Calculated properties

Within r2SCAN, H6 K2 Mn1 Re1 [Fm-3m] is found to have a ΔEf of 0.04 eV per atom.
Co1 O4 V1 [I-4] was studied in r2SCAN+U, where its ΔEf equals -1.73 eV per atom.
Ho1 In1 Mg1 [P-62m] was studied in r2SCAN, where its ΔEf equals -0.50 eV per atom.
B2 Be2 Ir5 Mg1 [Cmmm] was studied in r2SCAN, where its ΔEf equals -0.49 eV per atom.
Ge1 Ir1 Ti1 [Pnma] was studied in r2SCAN, where its ΔEf equals -0.78 eV per atom.
As2 O7 Sn1 [P212121] was studied in r2SCANh, where its ΔEf equals -1.39 eV per atom.
Within PBE, Li3 O4 Ta1 [Pmn21] is found to have a ΔEf of -2.49 eV per atom.
Within r2SCAN+U, F3 Mn1 [P312] is found to have a ΔEf of -2.74 eV per atom. Measurements on F3 Mn1 (C2/c) find a formation enthalpy of -1071.1 kJ/mol (298 K).
Within PBE, Fe1 La2 Mn1 O6 [R-3] is found to have a ΔEf of -2.51 eV per atom.
Within HSE06+D3, Br1 Cu1 Se2 [P21/c] is found to have a ΔEf of -0.23 eV per atom.
Li2 Mn1 O4 Si1 [Cm] was studied in r2SCAN+U, where its ΔEf equals -2.60 eV per atom.
Cr1 Li1 O6 Si2 [C2/c] was studied in r2SCAN, where its ΔEf equals -2.79 eV per atom.
Si1 Te2 Ti5 [I4/mcm] was studied in r2SCAN, where its ΔEf equals -0.68 eV per atom.
S8 Sc4 Tm3 [P4/mmm] was studied in PBE, where its ΔEf equals -1.93 eV per atom.
Within PBEsol, ReO2 [Pbcn] is found to have a ΔEf of -1.58 eV per atom. In experiments on it, the formation enthalpy is -445.2 kJ/mol (at 298 K, by a solid-electrolyte electrochemical cell).
Within r2SCAN, SrHBr [P4/nmm] is found to have a ΔEf of -1.61 eV per atom.
Co3 Cr1 H4 O8 [Pm] was studied in r2SCAN+rVV10, where its ΔEf equals -1.45 eV per atom.
Within PBE, TmScO3 [Pnma] is found to have a ΔEf of -3.55 eV per atom.
Within r2SCAN+rVV10, Pd1 S1 Te1 [Pc] is found to have a ΔEf of -0.29 eV per atom.
Within PBE, Hg1 O6 Sr1 Ti2 [Immm] is found to have a ΔEf of -2.49 eV per atom.
ScCo4Si2 [P42/mnm] (no spin) was studied in r2SCAN, where its ΔEf equals -0.43 eV per atom.
Cu1 O6 Pa2 [P21/c] was studied in r2SCAN, where its ΔEf equals -3.12 eV per atom.
Cs1 Cu2 S4 V1 [Ama2] was studied in PBE, where its ΔEf equals -0.87 eV per atom.
Au2 Cs2 Hg1 [P-4m2] was studied in PBE, where its ΔEf equals -0.27 eV per atom.